Calculated properties

Crystal, Symmetry, System, Theory, Remark, Result, experiment
triclinic Ti29N31, P-1, -, DFT-r2SCAN, -, shear modulus μ 196 GPa; Young modulus 478 GPa, -
rhombohedral MoO3, R3c, -, DFT-r2SCAN, -, calculated band-gap energy 2.76 eV, "MoO3 (orthorhombic layered, Pnma): band gap = 3.0 eV"
tetragonal AlTaO4, P-421m, -, DFT-r2SCAN, -, average volume per atom 10.3 Å³/atom, AlTaO4 (C2/m): volume = 11.73 Å³/atom (diffraction)
hexagonal Zn2Mo3O8, P63mc, (10-10) slab, r2SCAN+U, -, ionisation energy 4.69 eV, "Zn2Mo3O8 (P63mc): ionisation energy = 6.3 eV (polycrystalline film, UPS)"
VW4O12, Immm, -, DFT-r2SCAN, -, average volume per atom 12.3 Å³/atom, -
La15CuO24, I4/m, (101) surface, DFT-r2SCAN, may be polar, surface energy γ 1.01 J/m^2, -
ThAgAuInAl, P4/nmm, -, DFT-r2SCAN, -, formation energy -0.50 eV atom⁻¹, -
monoclinic Hf2SnO5, C2/c, -, DFT-HSE06, -, calculated band-gap energy 3.38 eV, -
TaVO5, Pnma, -, r2SCAN+rVV10, -, density 4.53 g/cm3; formation energy ΔEcp relative to the most competing phases -11 meV/atom; cohesive energy 6.76 eV atom⁻¹, -
cubic ScWC2, Fd-3m, -, DFT-r2SCAN, -, shear modulus μ 204 GPa; Young modulus 489 GPa, -
orthorhombic LaThB4C2, Pbam, (011) slab, DFT-r2SCAN, -, workfunction 2.45 eV, -
rhombohedral Ru4Al3, R-3, -, DFT-r2SCAN, -, incompressibility 231 GPa, -
Al16P8I13Br11, P1, -, DFT-r2SCAN, -, shear modulus μ 13 GPa; Young modulus 31 GPa, -
rhombohedral KNa3Li2Sb2, R-3m, -, r2SCAN+rVV10, -, formation energy -0.60 eV atom⁻¹, -
Ag2Pt3TiSe6, P-3m1, -, DFT-HSE06, without spin-orbit coupling, calculated band-gap energy 0.09 eV, -
monoclinic SnTa4Nb4O21, P2/c, -, DFT-r2SCAN, -, magnetization M 0.00 μB per atom, -
orthorhombic CsHfON, I212121, -, DFT-r2SCAN, -, average volume per atom 22.0 Å³/atom, -
rhombohedral KTaN2, R-3m, (10-17) slab, DFT-r2SCAN, -, surface energy γ 0.74 J/m^2, -
SrZrSb, P4/nmm, -, r2SCAN+rVV10, the magnetic order is undecided, largest local moment 0.12 μB; saturation magnetization 0.00 T; absolute spin polarisation at the Fermi level 0.00 %; energetic preference for ferromagnetism over the lowest-lying alternative ordering -0.6 meV per magnetic atom, -
tetragonal Zn2GaPN4, I-4, (110) slab, DFT-r2SCAN, -, surface energy γ 2.78 J/m^2, -
hexagonal ZnWN2, P63/mmc, -, r2SCANh, -, calculated band-gap energy 1.00 eV, -
W2NiPt3, C2/m, -, DFT-r2SCAN, -, incompressibility 287 GPa, -
tetragonal Be5O4Te, P-421m, -, DFT-r2SCAN, -, magnetization M 0.00 μB per atom, -
tetragonal BaCaPd4Si4, P4/mmm, -, DFT-r2SCAN, -, density 6.09 g/cm3; formation energy ΔEcp relative to the most competing phases 48 meV/atom; cohesive energy 4.66 eV atom⁻¹; density of states at the Fermi level 0.48 per eV per atom, -
monoclinic BaFeSi3O9, Cc, -, r2SCAN+U, -, density 3.79 g/cm3, -
tetragonal HfNi5Pt5ZnAl8, I-4, (120) slab, DFT-r2SCAN, -, CH4 adsorption energy ΔE_ads in the molecular state from r2SCAN -0.36 eV, -
tetragonal Y2MgRh2, P4/mbm, -, DFT-PBEsol, -, average volume per atom 20.5 Å³/atom, -
monoclinic Mg2Zr6N9, C2/m, compare: mixture, BEEF-vdW, -, BEEF-vdW formation energy -1.423 eV atom⁻¹; BEEF-vdW ensemble spread in E_form 0.246 eV atom⁻¹; ensemble error estimate for the energy with respect to the mixture of competing phases 9 meV/atom; share of ensemble functionals that energetically favor it over the mixture of competing phases 1 %, -
rhombohedral Ti2(OH)2C, R-3m, -, r2SCAN+D4, -, average volume per atom 8.5 Å³/atom, -
TaB, Cmcm, (111) surface, DFT-r2SCAN, "on (111), N next to Ta, H to B and Ta", "energy barrier for NH3 dissociation from the molecularly adsorbed state (r²SCAN) 1.03 eV; NH3 dissociation TS energy (r2SCAN) -0.35 eV; energy of dissociatively adsorbed NH3 with adjacent fragments, using the r²SCAN functional -1.49 eV", -
Tl3Nb2Se4, R3m, -, r2SCAN+rVV10, -, density 8.52 g/cm3; formation energy ΔEcp relative to the most competing phases 22 meV/atom; cohesive energy 4.24 eV atom⁻¹; density of states at the Fermi level 0.26 per eV per atom, -
hexagonal Ni2Sn, P63/mmc, -, DFT-r2SCAN, -, average volume per atom 13.6 Å³/atom, -